RPBE, Reuss's bound, as under hydrostatic pressure predicts that CaTiSiO5 (space group C2/c) has a bulk elastic modulus of 107 GPa. In experiments on it, the bulk modulus is 131.4 GPa (titanite A2/a, isothermal, high-pressure A2/a phase, fit to data above 3.6 GPa, K' fixed at 4, high-pressure X-ray diffraction). PBEsol, Reuss's bound at 300 K, on the crystal relaxed again in that predicts that schreibersite (Fe<sub>3</sub>P) has a bulk elastic modulus of 199 GPa. Measurements on it find a bulk modulus of 159 GPa (tetragonal schreibersite, powder, 300 K, synchrotron X-ray diffraction in diamond anvil cell). PBE0 predicts that W<sub>5</sub>B<sub>21</sub> (space group P6<sub>3</sub>/m, No. 176) has a bulk elastic modulus of 305 GPa. PBE+D3 gives skutterudite CoSb<sub>3</sub> a bulk elastic modulus of 94 GPa. Measurements on it find a bulk modulus of 90 GPa (skutterudite, 298 K, 99% dense). r²SCAN+D4 predicts that MgCaSi<sub>2</sub>O<sub>6</sub> diopside has a bulk elastic modulus of 119 GPa. Experiment gives it a bulk modulus of 113 GPa (diopside, single crystal, isothermal, static compression). r2SCAN predicts that CsCl-type MgY has a bulk elastic modulus of 45 GPa. In the lab, it shows a bulk modulus of 42 GPa (Voigt average from measured stiffnesses). revPBE gives wurtzite CdSe a bulk elastic modulus of 40 GPa. As measured, it has a bulk modulus of 53 GPa (wurtzite). HSEsol gives AlSb a bulk elastic modulus of 59 GPa. In the lab, AlSb (F-43m) shows a bulk modulus of 58.2 GPa (zincblende).